DFT results

Task: estimate the optB86b-vdW result for SrZrNi<sub>4</sub>P<sub>4</sub> (space group No. 12).
Answer: computed band gap 0.00 eV

Q: What does r²SCAN+D3(BJ) give for Ga2SeS (space group R3m) (+1.12% shear strain between [1-100] and [0001]) (remark: doubtful)?
A: The electron effective mass m* is 0.40 mₑ.

Q: What does r²SCAN give for 9R Li?
A: The mean atomic volume is 20.4 A^3/atom.
Measurements on Li (R-3m) find a volume of 21.06 Å³/atom (20 K, diffraction).

Task: estimate the PBEsol+D3(BJ) result for ordered SnS<sub>1.75</sub>Se<sub>0.25</sub> (space group No. 8) (ε<sub>biax</sub> = -1.5% in the (100) plane).
Answer: computed smallest valence-to-conduction band gap at the same k-point 0.996 eV

Task: estimate the HSE06 result for SiO<sub>2</sub> (space group No. 9).
Answer: computed band gap 7.33 eV
Experimentally, SiO2 (phase not stated) has a band gap of 9.0 eV (300 K).

Q: What does PBEsol give for CoPtPd<sub>2</sub>Si<sub>4</sub> (space group No. 6) (+2% uniaxial strain parallel to [010])?
A: The longest Si–neighbour distance in the first coordination sphere is 2.655 Å and the ⟨ε<sub>⊥</sub>⟩ is -0.803 %.

Q: What does LDA give for ordered Hf<sub>0.5</sub>Zr<sub>0.5</sub>Se<sub>2</sub> (space group No. 125) (remark: doubtful: the gap is so narrow that the bands may be inverted)?
A: The harmonic mean of the directional hole effective masses is 0.157 mₑ.

Task: estimate the PBEsol result for ordered TiSi<sub>0.75</sub>Ge<sub>0.25</sub> (space group No. 10).
Answer: unit cell dimension a 4.281 Å, cell length b 3.614 Å, lattice parameter c 7.539 Å, mass density 4.970 g cm⁻³, ⟨d<sub>NN</sub>⟩ 2.599 Å and interaxial angle β in the conventional cell 93.82 deg

Task: estimate the HSE06 result for BaS (space group F-43m).
Answer: computed band gap 3.62 eV
Measurements on BaS (NaCl type, Fm-3m) find a band gap of 3.81 eV (single crystal, 2 K, indirect, X conduction band to Γ valence band).

Q: What does RPBE give for a two-dimensional structure of ZrSe<sub>2</sub>?
A: The mean 2D Young's modulus is 62.09 N/m.

Q: What does r²SCAN+D3(BJ) give for BPS<sub>4</sub> (space group No. 23) (ε<sub>biax</sub> = +2.4% in the (001) plane)?
A: The total energy per atom referenced to zero strain is 6.542 meV per atom and the average in-plane normal stress (+ tensile, − compressive) is 2.096 GPa.

Q: What does GFN1-xTB (tight binding) give for ordered Sn<sub>0.125</sub>Ge<sub>0.875</sub> (space group No. 8) (at a pressure of 2 GPa)?
A: The mean density of states in a window of roughly ±0.2 eV centred on E<sub>F</sub> is 0.029 states/eV per atom.

Task: estimate the LDA result for Mn<sub>3</sub>Co<sub>4</sub> (space group No. 166) (ε<sub>biax</sub> = -1% in the (0001) plane).
Answer: computed band gap 0.00 eV

Q: What does r²SCAN give for cubic MgTi<sub>2</sub>O<sub>4</sub>?
A: The mean density of states in a window of roughly ±0.4 eV centred on E<sub>F</sub> is 0.437 states/eV per atom, the DOS spin polarization near E<sub>F</sub> is 77.34 % and the maximum atom-resolved spin moment is 0.811 μB.

Q: What does PBEsol give for Sc<sub>2</sub>Y<sub>2</sub>AlN<sub>5</sub> (space group No. 160) (ε<sub>biax</sub> = +2.25% in the (0001) plane)?
A: The (0001) out-of-plane strain is -1.078 %.

Task: estimate the GFN1-xTB (tight binding) result for fcc Ru.
Answer: θ<sub>D</sub>^el 485.8 K
Experimentally, Ru (hexagonal, P63/mmc) has a Debye temperature of 600 K.

Task: estimate the PET-OMat-S (machine-learned potential) result for SnOS (space group No. 198) (+1% uniaxial strain parallel to [110]).
Answer: total energy per atom referenced to zero strain 0.218 meV per atom and σ<sub>uniaxial</sub> (tensile > 0) 0.459 GPa

Q: What does GW (G₀W₀@PBE) give for ordered In<sub>0.5</sub>Ga<sub>0.5</sub>N (space group No. 156) (ε<sub>biax</sub> = -1.5% in the (0001) plane)?
A: The computed smallest valence-to-conduction band gap at the same k-point is 1.090 eV.
Experiment gives In0.5Ga0.5N (alloy, wurtzite, P63mc) a band gap of 1.75 eV (film, 295 K, optical absorption).

Q: What does GLLB-SC give for ordered ZnS<sub>0.75</sub>Se<sub>0.25</sub> (space group No. 156) (ε<sub>biax</sub> = -1% in the (0001) plane)?
A: The computed smallest valence-to-conduction band gap at the same k-point is 2.549 eV.

Task: estimate the HSE06 result for CoSb3 (space group Im-3).
Answer: computed band gap 0.75 eV
Experiment gives CoSb3 (Im-3) a band gap of 0.23 eV (skutterudite).

Q: What does r²SCAN+rVV10 give for rutile NbO<sub>2</sub> (space group No. 136) (at a pressure of 12 GPa)?
A: The mean density of states in a window of roughly ±0.2 eV centred on E<sub>F</sub> is 0.419 states/eV per atom.

Task: estimate the r²SCAN result for rutile VO2 (space group P42/mnm).
Answer: mean density of states in a window of roughly ±0.2 eV centred on E<sub>F</sub> 0.434 states/eV per atom, DOS spin polarization near E<sub>F</sub> 100 % and maximum atom-resolved spin moment 1.110 μB

Q: What does SevenNet-0+D3(BJ) (machine-learned potential) give for beta-MgCl<sub>2</sub> (space group No. 164)?
A: The formation energy from the elements is -2.05 eV/atom.
In experiments on MgCl2 (chloromagnesite, R-3m), the formation enthalpy is -153.28 kcal/mol.

Q: What does PBEsol give for Nb2W2As3P5 (space group Cm) (-1% uniaxial strain along [010]) (remark: doubtful: the average over energy may be far from the value at the Fermi level itself, and can even change the other way)?
A: The mean density of states in a window of roughly ±0.4 eV centred on E<sub>F</sub> is 0.281 states/eV per atom.

Q: What does HSE06@PBE give for HfSn<sub>2</sub>GeO<sub>8</sub> (space group No. 8)?
A: The computed smallest valence-to-conduction band gap at the same k-point is 3.843 eV.

Q: What does r²SCAN give for Zn4Hg2SeSTe4 (space group C2, #5)?
A: The computed smallest valence-to-conduction band gap at the same k-point is 0.638 eV.

Q: What does PBEsol give for ordered Mg<sub>0.5</sub>Zn<sub>0.5</sub>O (space group No. 160) (at a pressure of 8 GPa) (remark: without LO-TO splitting)?
A: The highest-frequency Γ mode without LO–TO splitting is 584 1/cm.

Task: estimate the HSE06@PBE result for ordered Mg<sub>0.75</sub>Hg<sub>0.25</sub>O (space group No. 65) (ε<sub>biax</sub> = -2.25% in the (100) plane, all other strains zero).
Answer: computed smallest valence-to-conduction band gap at the same k-point 2.645 eV

Q: What does HSE06@PBE give for zinc-blende CdTe (space group F-43m)?
A: The computed smallest valence-to-conduction band gap at the same k-point is 1.418 eV.
When it is measured, the band gap is 1.45 eV (298 K).

Task: estimate the MACE-MPA-0 (machine-learned potential) result for Sr2HfRuO6 (space group I4/m) (+1% biaxial strain in the (100) plane).
Answer: total energy per atom referenced to zero strain 2.148 meV per atom and average in-plane normal stress (+ tensile, − compressive) 2.575 GPa

Q: What does PBE give for a sheet of Sn2Ge2Se5S3 (-1.2% biaxial strain in its plane)?
A: The computed smallest valence-to-conduction band gap at the same k-point is 0.435 eV.

Task: estimate the rSCAN result for CoNiAl<sub>2</sub> (space group No. 123) (at a pressure of 4.5 GPa).
Answer: mean density of states in a window of roughly ±0.2 eV centred on E<sub>F</sub> 0.481 states/eV per atom and ⟨v<sub>F</sub>⟩ 4.227 10⁵ m/s